{"formula": "TlPb₂BrCl₆", "sg": "C2/m", "xc": "DFT-HSE06", "calculated smallest direct band-gap energy Eg,dir [eV]": 2.49}
{"formula": "CsHS", "sg": "I4/m", "xc": "DFT-HSE06", "calculated smallest direct band-gap energy Eg,dir [eV]": 4.56}
{"formula": "KCd2Zn2P3", "sg": "R-3m", "xc": "DFT-HSE06", "calculated smallest direct band-gap energy Eg,dir [eV]": 1.06}
{"formula": "KTaO3", "sg": "Pm-3m", "xc": "DFT-HSE06", "calculated smallest direct band-gap energy Eg,dir [eV]": 4.25, "experiment": "smallest direct gap 4.35 eV (single crystal, spectroscopic ellipsometry)"}
{"formula": "Rb₂PtI₆", "sg": "Fm3̄m", "xc": "DFT-HSE06", "calculated smallest direct band-gap energy Eg,dir [eV]": 1.05, "experiment": "optical gap 1.33 eV (powder)"}
{"formula": "wolframite-type MgMoO₄", "xc": "DFT-HSE06", "calculated smallest direct band-gap energy Eg,dir [eV]": 3.95, "experiment": "MgMoO4 (C2/m): band gap 4.97 eV (single crystal, optical absorption edge)"}
{"formula": "Cu2Mg3S4", "sg": "R-3m", "xc": "DFT-HSE06", "calculated smallest direct band-gap energy Eg,dir [eV]": 2.86}
{"formula": "KAuH₂", "sg": "P4/mmm", "xc": "DFT-HSE06", "calculated smallest direct band-gap energy Eg,dir [eV]": 2.95}
{"formula": "ScAlCS", "sg": "P6₃mc", "xc": "DFT-HSE06", "calculated smallest direct band-gap energy Eg,dir [eV]": 2.52}
{"formula": "PtO₂N₂Cl₆", "sg": "P2₁/c", "xc": "DFT-HSE06", "calculated smallest direct band-gap energy Eg,dir [eV]": 2.69}
{"formula": "Cs₃I₂Cl", "sg": "P3̄m1", "xc": "DFT-HSE06", "calculated smallest direct band-gap energy Eg,dir [eV]": 5.39}
{"formula": "NaTaO₃", "sg": "R3c", "xc": "DFT-HSE06", "calculated smallest direct band-gap energy Eg,dir [eV]": 4.36, "experiment": "NaTaO3 (orthorhombic perovskite, Pnma): band gap 4.0 eV"}
{"formula": "Tl₃BS₃", "sg": "R3m", "xc": "DFT-HSE06", "calculated smallest direct band-gap energy Eg,dir [eV]": 1.50}
{"formula": "PbInBr₃", "sg": "Cmcm", "xc": "DFT-HSE06", "calculated smallest direct band-gap energy Eg,dir [eV]": 2.60}
{"formula": "LaWN₃", "sg": "Ima2", "xc": "DFT-HSE06", "calculated smallest direct band-gap energy Eg,dir [eV]": 1.69, "experiment": "LaWN3 (R3c): smallest direct gap 2.2 eV (powder)"}
{"formula": "CsAlS₂", "sg": "C2/c", "xc": "DFT-HSE06", "calculated smallest direct band-gap energy Eg,dir [eV]": 4.68}